{"compound": "KBiZr2O6", "space_group": "P4/mmm", "method": "DFT-PBE", "volume per atom [Å³ per atom]": 14.4}
{"compound": "Y4MgZnS8", "space_group": "F-43m", "system": "-0.75% uniaxial strain along [111]", "method": "HSE06@PBE", "computed bandgap [eV]": 2.16}
{"compound": "CoCu₃", "space_group": "Pmmm, No. 47", "method": "DFT-PBE", "mass density [g cm⁻³]": 8.887, "mean nearest-neighbour (NN) spacing [Å]": 2.494, "a [Å]": 2.494, "b lattice parameter [Å]": 3.658, "unit-cell parameter c [Å]": 5.112, "average distance from the Co site to its 12 nearest neighbors [Å]": 2.540}
{"compound": "Cs2ZrF4Br2", "space_group": "P4/mmm", "method": "DFT-PBE", "a [Å]": 4.518, "unit-cell parameter c [Å]": 12.34, "mass density [g cm⁻³]": 3.910, "mean nearest-neighbour (NN) spacing [Å]": 2.630}
{"compound": "Ge7Sn", "space_group": "P3m1", "method": "DFT-PBEsol", "c44 [GPa]": 33.56}
{"compound": "Mg2CdZn2O5", "space_group": "R3m", "method": "DFT (LDA)", "conduction-band effective mass [m_0]": 0.21}
{"compound": "SrAg2", "space_group": "Imma", "method": "SevenNet-l3i5 (machine-learned potential)", "volume per atom [Å³ per atom]": 26.6, "experiment": "volume 25.57 Å³/atom (diffraction)"}
{"compound": "LaScO3", "space_group": "R-3c", "method": "hybrid DFT (HSE06)", "computed minimum vertical band gap [eV]": 5.806, "experiment": "LaScO3 (Pnma): band gap 6.0 eV (onset of optical conductivity)"}
{"compound": "Ti₃VS₈", "space_group": "P2/m, No. 10", "system": "same cell size and shape as Hf₃VS₈", "method": "PBE+D3(BJ)", "electronic density of states near the Fermi level (within about 0.4 eV) [states/eV per atom]": 0.410, "near-E_F spin polarization [%]": 55.08, "maximum spin magnetic moment on a single atom [Bohr magnetons]": 1.083}
{"compound": "MgGe₂ZrO₅", "space_group": "P3m1, No. 156", "system": "(0001) in-plane biaxial strain of +1.5%", "method": "rVV10", "remark": "without LO-TO splitting", "ω_max(Γ) [cm-1]": 627}
{"compound": "anatase (titania)", "system": "(100) in-plane biaxial strain of +3%", "method": "GW (G0W0 from PBEsol)", "computed minimum vertical band gap [eV]": 4.000, "experiment": "unstrained TiO2 (anatase, I41/amd): smallest direct gap 3.5 eV"}
{"compound": "rock-salt LaSb", "space_group": "Fm-3m", "system": "+1% biaxial strain in the (001) plane", "method": "DFT (r2SCAN)", "volume per atom [Å³ per atom]": 36.0, "experiment": "unstrained LaSb (Fm-3m): volume 34.17 Å³/atom (diffraction)"}
{"compound": "SnGe₇S₂Se₆", "space_group": "Pm, No. 6", "system": "(001) in-plane biaxial strain of -0.8%", "method": "rev-vdW-DF2", "volume per atom [Å³ per atom]": 23.1}
{"compound": "CdHgTe2", "space_group": "P3m1", "method": "Stillinger-Weber (force field)", "volume per atom [Å³ per atom]": 33.8}
{"compound": "Co₆NiAg₆Si₂", "space_group": "Fd3̄m, No. 227", "method": "DFT-PBE", "maximum spin magnetic moment on a single atom [Bohr magnetons]": 1.190}
{"compound": "AlPb₂TaO₆", "space_group": "Pmm2, No. 25", "method": "DFT-PBE", "volume per atom [Å³ per atom]": 12.6}